We ran DFT (PBEsol) on Fe2CrCSn (P4/mmm) (biaxially strained by +2% in the (001) plane) and found that its V/N is 11.7 Å^3/atom.
When IrMo3Ta4 (Pmmm) (biaxially strained by +0.8% in the (001) plane) is calculated with PET-MAD-S 1.6 (machine-learned potential), the V/N is 16.7 Å^3/atom.
When SnCd2Pb2Se5 (P-1) (under 3 GPa pressure) is calculated with r2SCAN meta-GGA, the V/N is 25.2 Å^3/atom.
We ran DFT (PBEsol) on CoIrHf3Si4 (Cm) and found that its V/N is 15.4 Å^3/atom.
We ran r²SCAN+D3(BJ) on GaBN2 (P-6m2) and found that its V/N is 12.6 Å^3/atom.
We ran r²SCAN+D3(BJ) on CuCaO2 (P21/m) (under 2 GPa pressure) and found that its V/N is 11.9 Å^3/atom.
We ran HSE06 hybrid DFT on TiAl2 (Cmmm) (at 1.5 GPa) and found that its V/N is 15.5 Å^3/atom. Experimentally, TiAl2 (Cmmm) at ambient pressure has a volume of 16.09 Å³/atom (diffraction).
We ran DFT (PBEsol) on Cu4Y2Sb5 (I4/mmm) and found that its V/N is 20.8 Å^3/atom.